Calculated properties

With r²SCAN shifted to the HSE06 gap, we obtain for cubic BaBiF7 in Pa-3 a refractive index at long wavelengths of 1.64, an electronic permittivity of 2.68, a refractive index at 589 nm of 1.66, a Abbe number of 36, an onset of direct absorption at 1 per μm of 4.39 eV and a theoretical onset above band gap of 0.12 eV.

Calculations on tetragonal ordered PbZr0.5Ti0.5O3 in P4mm with r²SCAN shifted to the HSE06 gap yield a refractive index at long wavelengths of 2.33, an electronic permittivity of 5.44, a refractive index at 589 nm of 2.41, a birefringence at long wavelengths of 0.006, a birefringence at 589 nm of 0.002 and a Abbe number of 23. Experiment gives PbZr0.5Ti0.5O3 (alloy, P4mm) a refractive index of 2.54 (film, ellipsometry at 633 nm). Experiment gives PbZr0.5Ti0.5O3 (perovskite, P4mm) an electronic permittivity of 5.64 (film, spectroscopic ellipsometry).